Computed values

Boltzmann equation in PET-MAD, on a structure that the potential relaxed and DFT didn't predicts that Rh₂CaO₄ (P2₁/m, monoclinic) (temperature: 300) has an off-diagonal share of the lattice thermal conductivity at 300 K in an MLIP-based BTE calculation of 2.00 %, a 4ph share of the total scattering rate of heat-carrying phonons at 300 K (phonon BTE with an ML potential) of 4.0 %, a Λ50 at 300 K (phonon BTE, MLIP) of 54.0 nm, a κ_lat (a axis, 300 K, MLIP-BTE) of 32.78 W/m-K, a κph,b (300 K, MLIP + BTE) of 29.94 W/m-K and a c-axis lattice thermal conductivity at 300 K from the Boltzmann transport equation with a machine-learned potential of 11.59 W/m-K.

Boltzmann equation in PET-MAD, on a structure that the potential relaxed and DFT didn't gives InN (F4̄3m, cubic) (temperature: 300) an off-diagonal share of the lattice thermal conductivity at 300 K in an MLIP-based BTE calculation of 0.89 %, a 4ph share of the total scattering rate of heat-carrying phonons at 300 K (phonon BTE with an ML potential) of 9.4 %, a Λ50 at 300 K (phonon BTE, MLIP) of 233.4 nm, a κ_lat (a axis, 300 K, MLIP-BTE) of 112.20 W/m-K, a κph,b (300 K, MLIP + BTE) of 112.20 W/m-K and a c-axis lattice thermal conductivity at 300 K from the Boltzmann transport equation with a machine-learned potential of 112.20 W/m-K. Measurements on InN (P63mc) find a thermal conductivity of 1.2 W/(cm K) and a thermal conductivity of 120 W/(m K) (295 K).

Boltzmann equation in PET-OMat, on a structure that the potential relaxed and DFT didn't predicts that SnMnCdO₄ (P4₁22, tetragonal) (temperature: 300, grain: 50) has an off-diagonal share of the lattice thermal conductivity at 300 K in an MLIP-based BTE calculation of 5.96 %, a 4ph share of the total scattering rate of heat-carrying phonons at 300 K (phonon BTE with an ML potential) of 4.6 %, a Λ50 at 300 K (phonon BTE, MLIP) of 128.1 nm, a κ_lat (a axis, 300 K, MLIP-BTE) of 6.33 W/m-K, a κph,b (300 K, MLIP + BTE) of 6.33 W/m-K and a c-axis lattice thermal conductivity at 300 K from the Boltzmann transport equation with a machine-learned potential of 8.03 W/m-K.

Boltzmann equation in PET-MAD, on a structure that the potential relaxed and DFT didn't predicts that CsAgIn2Te4 (C2/c) (temperature: 300) has an off-diagonal share of the lattice thermal conductivity at 300 K in an MLIP-based BTE calculation of 41.54 %, a 4ph share of the total scattering rate of heat-carrying phonons at 300 K (phonon BTE with an ML potential) of 17.8 %, a Λ50 at 300 K (phonon BTE, MLIP) of 22.6 nm, a κ_lat (a axis, 300 K, MLIP-BTE) of 0.41 W/m-K, a κph,b (300 K, MLIP + BTE) of 0.35 W/m-K and a c-axis lattice thermal conductivity at 300 K from the Boltzmann transport equation with a machine-learned potential of 0.22 W/m-K.